r2SCAN+rVV10 gives SrSn2P2 (space group #166) a computed E_gap of 0.0 eV.
When Fe2B2O5 (P-1) is measured, the band gap is 3.6 eV (absorption edge from diffuse reflectance). r²SCAN gives Fe2B2O5 (space group #2) a computed E_gap of 0.8 eV.
r²SCAN predicts that Ti2NbAlB8 (space group #191) has a ρ_calc of 4.80 g/cm3, a formation energy ΔEcp relative to the most competing phases of 34 meV atom⁻¹, a cohesion energy of 6.48 eV/atom and a density of states at the Fermi level of 0.22 per eV per atom.
r²SCAN predicts that wadeite-type Rb2TiSi3O9 has a net magnetic moment μ of 0.0 μ_B/atom.
r2SCAN+rVV10 predicts that Cu2GaTe3 (space group #9) has a formation energy of -0.2 eV/atom.
r²SCAN predicts that the (001) surface of SrCeIr4Ge4 (space group #123) has a surface formation energy of 1.0 J m-2.
r²SCAN gives the (111) surface of FeCo7 (space group Fm-3m) a surface formation energy of 2.5 J m-2.
r²SCAN gives Zr8C4O3 (space group C2/m) a ρ_calc of 6.80 g/cm3, a formation energy ΔEcp relative to the most competing phases of 50 meV atom⁻¹, a cohesion energy of 7.34 eV/atom and a density of states at the Fermi level of 0.34 per eV per atom.
r²SCAN predicts that the (111) surface of sigma-phase Ta11Al4 has a surface formation energy of 2.5 J m-2.
HSE predicts that ScTaN2 (space group #194) has a formation energy of -1.8 eV/atom.
r2SCAN+rVV10 gives Li2Tl2GeTe4 (space group #42) an average volume per atom of 29 Å^3/atom.
the study of doping limits (r2SCAN+rVV10, against HSE06's band edges) predicts that Y2Te3 (space group #70) has an n-type doping limit below the conduction band minimum of -0.93 eV and a p-type pinning energy relative to the VBM of 0.16 eV.